[r2SCAN+rVV10] orthorhombic Y2Ni2Sn [Immm, #71]: elongation of the equilibrium shape = 1.03, flatness of the equilibrium shape = 1.069, mean surface energy of the equilibrium shape = 1.41 J/m², formation energy of a 5 nm particle = -0.378 eV per atom, sphericity of the equilibrium shape = 0.94
[r2SCAN] rhombohedral Pd3Pb2Se2 [R-3m, #166]: energy of formation = -0.46 eV per atom
[r2SCAN] MgAg6Zn6 [R-3], (4-3-11) surface: surface energy = 0.96 J/m²
[HSE06] orthorhombic barium metavanadate (BaV2O6) [C222, #21]: calculated least direct gap = 4.41 eV
[r2SCAN] orthorhombic molybdenum borocarbide (Mo2BC) [Cmcm, #63], (010) face: adsorption energy of H by r2SCAN = -0.42 eV, adsorption energy of OH by r2SCAN = -0.479 eV, adsorption energy of H less that of OH by r2SCAN = 0.06 eV
[r2SCAN] orthorhombic perovskite scandium aluminate: shear modulus = 132 GPa, Young's modulus = 331 GPa [observed: shear modulus = 140 GPa (perovskite, isotropic aggregate)]
[a hydrogen-like model (on r2SCAN's band mass)] Zn2SnSiAs4 [I-4], Ga on Zn's site (remark: a hydrogen-like estimate): defect's donor level, below the conduction-band bottom = 0.01 eV, defect's deepest level, from the nearer band edge = 0.01 eV
[r2SCAN] G-phase Mg6Ni16Si7: volume = 12.1 Å³ per atom
[band alignment (HSE06, as a correction to r2SCAN)] monoclinic Tb(SeO3)F(100) surface [P21/m, #11] (remark: about 0.5 eV less on a face of like energy; 4f levels left out): barrier for electrons from cubic SiC by HSE06 = 1.85 eV
[r2SCAN] monoclinic Zr3AsTe3(001) surface [P21/m, #11]: adsorption energy of whole H2O in r2SCAN = -0.80 eV
[r2SCAN] monoclinic KBi(CO3)2(11-2) surface [C2/c, #15]: surface energy = 0.31 J/m²
[the study of a defect (r2SCAN, against HSE06's band edges)] cubic Bi12SnO20 [I23, #197], tin-site iron: defect's formation energy in mid-gap, under the growth that favours it = -0.46 eV
[r2SCAN] cubic Cd4TeS3(100) surface [P-43m, #215]: surface energy = 0.48 J/m²
[PET-MAD, by classical dynamics at 300 K] tetragonal La2BiTe [I41/amd, #141], temperature: 1200: linear thermal expansion at 300 K in dynamics under a universal potential = 13.8 10⁻⁶/K
[a fit to the RPA's screening (on r2SCAN's bands)] palmierite-type strontium orthovanadate: inverse range of the screening = 1.41 Å⁻¹
[HSE06] Bi3AsTe6 [R3m]: volume = 34.3 Å³ per atom
[HSE06] orthorhombic strontium aluminate (SrAl2O4) [Pnma, #62]: energy of formation = -2.98 eV per atom [observed: SrAl2O4 (P21): formation enthalpy = -2325 kJ/mol (298 K, Barin's thermochemical tables)]
[r2SCAN+rVV10] triclinic AgCd3InS5(021) surface [P1, #1] (remark: a learned potential puts a cut that couldn't be used 0.07 J/m² lower): semilocal electron affinity = 4.91 eV, semilocal ionisation energy = 6.08 eV
[r2SCAN+rVV10] cubic Zn4SeS3(110) surface [P-43m, #215]: surface energy = 0.65 J/m²
[r2SCAN+rVV10] hexagonal Pd2TlTe [P-6m2, #187]: density = 10.73 g/cm³, energy above competing phases = 43 meV/atom, cohesive energy = 3.71 eV/atom, states at Fermi level = 0.47 per eV per atom
[r2SCAN+rVV10] tetragonal HgSnAs2(211) surface [I-42d, #122]: surface energy = 0.58 J/m²
[r2SCAN] monoclinic rubidium niobate (RbNbO3) [C2/m, #12]: energy of formation = -2.71 eV per atom
[the study of a defect (r2SCAN+rVV10, against HSE06's band edges)] orthorhombic KNaSe [Pnma, #62], selenium-site arsenic: defect's formation energy in mid-gap, under the growth that favours it = 0.73 eV
[r2SCAN] orthorhombic Fe2VSe3 [Cmcm, #63]: bulk modulus = 83 GPa
[rev-vdW-DF2] monoclinic Ge3As2P [C2/m, #12]: energy of formation = -0.03 eV per atom
[r2SCAN] orthorhombic Ca2Au3As(102) surface [Fmmm, #69]: surface energy = 0.68 J/m²
[r2SCAN] hexagonal Sc2BiSe(10-10) surface [P63/mmc, #194]: work function = 3.94 eV
[r2SCAN+rVV10] orthorhombic BaGaN [Cmcm, #63]: mean surface energy of the equilibrium shape = 0.65 J/m², share of the equilibrium shape on its main form of face = 54 %, flatness of the equilibrium shape = 1.094, elongation of the equilibrium shape = 1.24, sphericity of the equilibrium shape = 0.89, formation energy of a 5 nm particle = -0.563 eV per atom
[r2SCAN] rhombohedral Fe2Co4GaSi [R-3m, #166]: largest atomic moment = 3.00 μB, magnetisation = 1.44 T, size of the spin polarisation at Fermi level = 100 %, lead of parallel spins over the best other order = 181 meV per magnetic atom
[r2SCANh] monoclinic Ca8Ta11PO38 [P2, #3]: energy of formation = -3.13 eV per atom
[r2SCAN] tetragonal La2Pd4GaGe3(112) surface [P-4m2, #115]: adsorption energy of whole H2S in r2SCAN = -0.68 eV
[r2SCAN+rVV10] ZnIn2TeS3 [P2/m]: step in the vacuum level across a free layer = 0.00 eV